First-principles data

When HfSnGeSiO$_8$ in P2 (2:2 superlattice) is calculated with MACE-MPA-0 (machine-learned potential), the shear modulus (Hill average) is 69.90 GPa, the Young's modulus (Hill average) is 188.1 GPa, the Poisson's ratio (Hill average) is 0.345, the longitudinal speed of sound in a polycrystal is 6.474 km/s, the transverse speed of sound in a polycrystal is 3.146 km/s and the elastic Debye temperature is 483.7 K.

We ran SevenNet-0 (machine-learned potential) on ordered Hf$_{0.5}$Zr$_{0.5}$SnO$_4$ in P-1 (1:1 superlattice) and found that its volume is 12.9 Å³/atom.

When PdBrCl in Cc (1:1 superlattice) is calculated with rev-vdW-DF2, the energy of formation is -0.53 eV/atom.

When YAgSn in P63mc is calculated with PET-MAD-S 1.6 (machine-learned potential), the energy of formation is -0.68 eV/atom.

We ran DFT-PBEsol on Ga2SbAs in Pmm2 (3 + 3 superlattice) and found that its volume is 25.5 Å³/atom.

We ran PET-OMat-S (machine-learned potential) on TiNbC in P3m1 and found that its volume is 13.8 Å³/atom.

When ordered Mo$_{0.5}$W$_{0.5}$N in P3m1 (4:4 superlattice) is calculated with BLYP, the density of states within about 0.4 eV of the Fermi level is 0.381 states/eV per atom.

We ran Stillinger-Weber (force field) on ordered Cd$_{0.25}$Hg$_{0.25}$Zn$_{0.5}$S$_{0.5}$Se$_{0.5}$ in P3m1 (1:1 superlattice) and found that its volume is 23.9 Å³/atom.

When ordered Cd$_{0.5}$Mg$_{0.25}$Zn$_{0.25}$Te in I-4 (1:1 superlattice) is calculated with HSE06@PBE, the calculated band gap is 2.04 eV.

We ran PBE+D3(BJ) on a 2D sheet of titanium diselenide (TiSe$_2$) and found that its energy of formation is -1.00 eV/atom.

Experiment gives InP (P63mc) a band gap of 1.42 eV (nanostructure, 300 K, photoluminescence). We ran DFT-HSE06 on WZ indium phosphide and found that its calculated band gap is 1.28 eV.

We ran rVV10 on a sheet of NbS2 (two layers, turned 180°, S over Nb) and found that its lattice constant a is 3.412 Å, its mean distance to the nearest neighbour is 2.505 Å, its height between the outermost atoms is 9.120 Å and its spacing of the two layers' centres is 6.024 Å.

We ran SevenNet-l3i5 (machine-learned potential) on HfGeZr$_2$O$_8$ in P1 (2:2 superlattice) and found that its volume is 11.6 Å³/atom.

When a 2D sheet of indium monotelluride (InTe) (180°-twisted bilayer with Te in the hollow position) is calculated with r2SCAN+rVV10, the electron affinity is 3.94 eV.

We ran DFT-r2SCAN on Al2Ga2PAs2Sb in Cm (2 + 2 superlattice) and found that its calculated band gap is 0.77 eV.

When ordered InP$_{0.5}$Sb$_{0.5}$ in R3m is calculated with LDA+SOC, the density of states within about 0.4 eV of the Fermi level is 0.083 states/eV per atom.